Simulation summary

r2SCAN gives HfZrRu2H6 (Fm-3m) a formation enthalpy of -0.2 eV atom⁻¹.
r2SCANh predicts that Ba12Sr4Ti15SiO48 (No. 8) has a formation enthalpy of -3.4 eV atom⁻¹.
LDA gives the (110) surface of Mg6Cu2In (Immm) a surface energy σ of 0.9 J/m^2.
r2SCAN gives Mg7Al16SnGe8N32 (No. 121) an ε_∞ (r2SCAN) of 5.19.
r2SCAN0 gives ordered Sr0.25Ca0.75O (No. 221) a formation enthalpy of -3.1 eV atom⁻¹.
r2SCAN predicts that a neutral Si vacancy in CaSiSbP (I212121) has a total magnetic moment difference (cell with one vacancy minus perfect cell) of 0.00 μ_B.
r2SCAN+U gives SrV6O11 (Ama2) an average volume per atom of 11 Å³/atom. In experiments on SrV6O11 (P63/mmc), the volume is 10.70 Å³/atom (diffraction).
r2SCAN+rVV10 gives NaZnAs (No. 129) a conduction-band density of states effective mass of 0.49 m₀, a hole density-of-states effective mass of 1.78 m₀, a minimum energy separation to the next conduction band for states near the CBM of 0.13 eV, an electron effective mass in the lightest direction of 0.17 m₀, an electron effective mass in the heaviest direction of 5.07 m₀ and a splitting between the spin-up and spin-down conduction band minima of 0.00 eV.
r2SCAN+rVV10 predicts that InSb2Te (P4/mmm) has an average volume per atom of 29 Å³/atom.
HSE06 predicts that AgSc8In7F48 (No. 148) has a calculated band gap E_g of 3.2 eV.
r2SCAN (on a learned potential's structures, which DFT didn't relax again where its forces were small, with any size correction from that potential's own relaxations) gives La2Hf2O7 (No. 4) (ion: Cu, by: interstitial, directions: 1) a diffusion barrier of interstitial copper along the most favourable path of 0.476 eV.
r2SCAN+rVV10 gives YZrSn (P4/nmm) a calculated density of 6.36 g/cc, a decomposition energy (negative if stable) of -8 meV/atom, an atomisation energy per atom of 5.33 eV atom⁻¹ and a D(E_F) of 0.65 per eV per atom.
PBEsol predicts that LaCo2As2 (No. 139) has a calculated band gap E_g of 0.0 eV.
r2SCAN predicts that the LaAuO3(100) surface (No. 57) has an ionization energy of 5.0 eV.
HSE06 predicts that SrB2S4 (No. 14) has a calculated band gap E_g of 3.8 eV.
HSE06 predicts that CaCu16Cd7Si8S32 (No. 8) has an average volume per atom of 20 Å³/atom.